DFT results

| crystal | symmetry | case | experiment | method | remark | calculated band gap [eV] |
|---|---|---|---|---|---|---|
| TlInS2-III | P63/mmc | - | TlInS2 (monoclinic layered, C2/c): band gap 2.23 eV (300 K, optical measurements) | DFT (PBE) | - | 0.22 |
| LaTaO4 (lanthanum tantalate) | P-4m2, no. 115 | lattice fixed to that of YTaO4 | - | DFT (PBE) | - | 1.75 |
| Hf6TaC7 | C2/m, no. 12 | - | - | DFT (PBE) | - | 0.00 |
| 1T-HfSe2 | P-3m1 | -3% biaxial strain in the (0001) plane | unstrained HfSe2 (P-3m1): band gap 1.1 eV | hybrid DFT (HSE06) | doubtful: the step to a band edge, which was taken from another method's bands, may not hold here | 0.39 |
| 15R-SiC | R3m | - | band gap 2.99 eV (15R) | WC | - | 1.86 |
| ZnHgSeTe | P3m1, no. 156 | lattice fixed to that of CdHgSeTe | - | DFT (PBEsol) | - | 0.00 |
| MoSnSi | P3_212, no. 153 | (0001) biaxial strain, ε = -2% | - | DFT (PBEsol) | - | 0.19 |
| Ba2CaHf3O9 | P4/mmm, no. 123 | - | - | PBE0@PBE | - | 6.06 |
| HfGeO4 | P-4m2 | - | - | GW (G₀W₀@LDA) | - | 2.06 |
| zinc blende magnesium telluride | - | - | band gap 3.6 eV | PBE+D3(BJ) | - | 2.53 |
| Pb3SnTe4 | P4/mmm, no. 123 | - | - | AM05 | - | 0.37 |
| L10 NiCu | - | ε_biax = -2.4% in the (001) plane, all other strains zero | - | DFT (PBE) | - | 0.00 |
| BaSrHf2O6 | P4/mmm | +1.6% biaxial strain in the (110) plane | - | PBE0@PBE | - | 6.07 |
| HfZr3N4 | C2/m, no. 12 | ε_[100] = -2%, uniaxial | - | DFT (r2SCAN) | - | 0.00 |
| zinc-blende CdS | F-43m | - | band gap 2.5 eV (cubic, 298 K) | DFT (LDA) | - | 0.86 |
| W3MoSe8 | P-6m2, no. 187 | - | - | HSE06@PBE | - | 1.22 |